Calculated properties

[DFT (PBE)] hcp Pd in P6₃/mmc, No. 194: volume = 15.3 Å³ per atom [observed: Pd (Fm-3m): volume = 14.75 Å³/atom (diffraction)]
[DFT (PBE)] HfSi₃C₂Ge₂ in P3m1, No. 156, pressurized to 6 GPa: lattice constant a = 3.162 Å, lattice constant c = 13.50 Å, density = 6.136 g/cm³, mean distance to the nearest neighbour = 2.098 Å, shortest distance from Hf to its first shell of neighbours = 2.218 Å, longest distance from Hf to its first shell of neighbours = 2.218 Å
[DFT (PBEsol)] Al₂GaInN₄ in Pm, No. 6, [100] axis strained uniaxially by +1.5%: volume = 12.0 Å³ per atom
[PBE0@PBE] Zn₃MgSSe₃ in Pm, No. 6: calculated band gap = 3.36 eV
[DFT (PBEsol)] SnZn₂GeO₆ in C2/m, No. 12, [001] axis strained uniaxially by -1%: mean electron mass = 0.22 electron masses
[DFT (PBE)] Zr₂HfSiO₈ in Amm2, No. 38: energy of formation = -3.06 eV per atom
[PBE+D3(BJ)] MoWS₂Se₂ in P-6m2, No. 187, (0001) biaxial strain, ε = -0.5%: calculated smallest direct gap = 0.744 eV [observed: MoWS2Se2 (alloy, P63/mmc): optical gap = 1.74 eV (nanostructure, UV-Vis absorbance)]
[DFT (PBEsol)] ZnHgMgS₃ in P3m1, No. 156: lattice constant a = 3.971 Å, lattice constant c = 9.815 Å, density = 4.788 g/cm³, mean distance to the nearest neighbour = 2.403 Å, shortest distance from Mg to its first shell of neighbours = 2.434 Å, longest distance from Mg to its first shell of neighbours = 2.435 Å
[DFT (PBEsol)] RuScLa₂O₆ in P4/mmm, No. 123: lattice constant a = 3.966 Å, lattice constant c = 7.964 Å, density = 6.889 g/cm³, mean distance to the nearest neighbour = 2.139 Å, shortest distance from Ru to its first shell of neighbours = 1.964 Å, longest distance from Ru to its first shell of neighbours = 1.983 Å
[DFT (PBEsol)] ScAl4BN6 in P3m1: hole mass (harmonic mean over directions) = 1.082 m_e
[PET-OMat-S (machine-learned potential)] CoPtPdNi in Pm, +1% biaxial strain in the (001) plane: energy relative to the unstrained cell = 1.853 meV/atom, mean in-plane stress, positive in tension = 2.172 GPa
[DFT (LDA)] GeSi₅ in Imm2, No. 44, pressurized to 6 GPa: lowest optical phonon at the zone centre (negative if imaginary) = 109.3 cm⁻¹
[PBEsol0] orthorhombic SiS₂: calculated smallest direct gap = 4.828 eV
[PBE0] Pb2TiHfO6 in Amm2: calculated band gap = 4.10 eV
[PET-OMat-S (machine-learned potential)] Ni₃Pt₄Mn in P4mm, No. 99: bulk modulus = 176 GPa
[PET-MAD-S 1.6 (machine-learned potential)] Pt₃PdTi₄Ge₄ in P-43m, No. 215: energy of formation = -0.88 eV per atom
[DFT (PBE)] SnSiO₄ in Cmmm, No. 65: static permittivity = 14.0
[DFT (PBE)] ReMoS₄ in P-6m2, No. 187: density of states within about 0.2 eV of the Fermi level = 0.528 states/eV per atom, spin polarisation near the Fermi level = 20.15 %, largest spin moment on one atom = 0.417 μB
[HSE06@PBE] KNaH2Se2 in Pm, on the lattice of KNaH2S2: calculated band gap = 3.36 eV
[HSE06@PBE] ZrSi₅N₈ in I-4, No. 82: calculated smallest direct gap = 4.926 eV
[revPBE] In2NP in P-4m2: energy of formation = 0.05 eV per atom
[DFT (PBEsol)] SiC3 in R3m: calculated band gap = 1.29 eV
[MACE-MPA-0 (machine-learned potential)] ReMoS₃Se, 2D sheet, biaxial in-plane strain ε = +1%: energy relative to the unstrained cell = 3.640 meV/atom, mean in-plane stress, positive in tension = 1.879 N/m
[HSEsol] rutile SnO2 in P42/mnm, +1% biaxial strain in the (110) plane: calculated smallest direct gap = 2.546 eV [observed: SnO2 (P42/mnm): band gap = 3.6 eV (n-type)]